Simulation summary

compound	space group	case	functional	result	experimental value
F6PbPd	#166	nickel atom occupying a palladium lattice site, 1/4 substitution	r2SCAN+rVV10	calculated widest gap near the Fermi level 1.391 eV; calculated gap between filled and empty levels 1.391 eV	-
magnesium hexafluorotitanate (MgTiF6)	#225	-	HSE06 hybrid DFT	calculated widest gap near the Fermi level 6.839 eV; calculated gap between filled and empty levels 6.839 eV	-
wurtz-stannite Ag2CdS4Si	-	tantalum atom occupying a cadmium lattice site, 1/4 substitution	HSE06 hybrid DFT	calculated widest gap near the Fermi level 1.496 eV; calculated gap between filled and empty levels 0.115 eV; net spin moment of the cell 1 μB; largest spin moment on one atom 0.285 μB	undoped Ag2CdS4Si (Pmn21): band gap = 2.56 eV (powder, diffuse reflectance)
KLi2SbSe4	I-42m	-	rSCAN	calculated widest gap near the Fermi level 1.628 eV; calculated gap between filled and empty levels 1.628 eV	-